Simulation summary

[r2SCAN+rVV10] KLaS2 (P-3m1): cell volume per atom = 29.2 Å3/atom; vs measured: KLaS2 (R-3m): volume = 28.79 Å³/atom (300 K, diffraction)
[r2SCAN+rVV10] Ac5SbSe4 (C2/m, No. 12): cell volume per atom = 32.6 Å3/atom